First-principles data

We ran r²SCAN on Hf3Nb2N5 (hafnium niobium nitride) in R-3m, No. 166 (uniaxial strain ε = -0.5% along [1-100]) and found that its electronic density of states near the Fermi level (within about 0.2 eV) is 0.334 states/eV per atom, its ΔE vs. the undeformed cell is 0.358 meV/atom and its axial stress under uniaxial loading (tensile positive) is -1.921 GPa.

We ran DFT-LDA on hcp Ni in P6_3/mmc, No. 194 and found that its electronic density of states near the Fermi level (within about 0.2 eV) is 1.901 states/eV per atom, its spin polarisation near the Fermi level is -82.93 %, its max. atomic spin moment m_s is 0.624 μB and its structural energy difference ΔE relative to the fcc phase is 24.16 meV/atom. Experimentally, Ni (Fm-3m) has an ordered moment of 0.6 μB (for Ni, reduced to saturation at 0 K).

We ran r²SCAN on BaSrCuO3 in Imm2 and found that its electronic density of states near the Fermi level (within about 0.2 eV) is 0.116 states/eV per atom.

We ran r²SCAN+rVV10 on TaMoSe3Te in P3m1 and found that its electronic density of states near the Fermi level (within about 0.2 eV) is 0.466 states/eV per atom.

When Hf5C2N3 in I4/mmm is calculated with GGA-PBE, the electronic density of states near the Fermi level (within about 0.2 eV) is 0.230 states/eV per atom.

When Cs2AuPBr6 in P4/mmm, No. 123 (at the lattice parameters of Cs2AuPI6) is calculated with optB86b-vdW (remark: doubtful: the k-mesh, or the interpolation on it, may be too coarse), the electronic density of states near the Fermi level (within about 0.2 eV) is 0.189 states/eV per atom.

We ran LDA (VWN) on GeSe in P63/mmc and found that its electronic density of states near the Fermi level (within about 0.2 eV) is 0.150 states/eV per atom and its average v_F is 6.011 10⁵ m/s.

When GeSi3C3Sn in Pm, No. 6 (biaxial ε_∥ = -0.8%, (010) plane) is calculated with PBE+D3(BJ), the electronic density of states near the Fermi level (within about 0.2 eV) is 0.081 states/eV per atom.

When ZrSi3CGe3 in Pmm2, No. 25 is calculated with GGA-PBEsol, the electronic density of states near the Fermi level (within about 0.2 eV) is 0.169 states/eV per atom.

We ran GGA-PBE on YAl2Si2 in P-3m1 (+2.4% uniaxial strain along [1-100]) and found that its electronic density of states near the Fermi level (within about 0.2 eV) is 0.309 states/eV per atom, its ΔE vs. the undeformed cell is 3.267 meV/atom and its axial stress under uniaxial loading (tensile positive) is 2.198 GPa.

When Co3Cu intermetallic in I4/mmm, No. 139 is calculated with AM05, the electronic density of states near the Fermi level (within about 0.2 eV) is 1.333 states/eV per atom, the average v_F is 2.347 10⁵ m/s, the spin polarisation near the Fermi level is -76.14 % and the max. atomic spin moment m_s is 1.655 μB.

We ran GGA-PBE on Ti2TaNi2PdGe3 in Amm2 (+1.5% biaxial strain in the (001) plane, other dimensions held) (remark: doubtful: the average over energy may be far from the value at the Fermi level itself, and can even change the other way) and found that its electronic density of states near the Fermi level (within about 0.2 eV) is 0.548 states/eV per atom.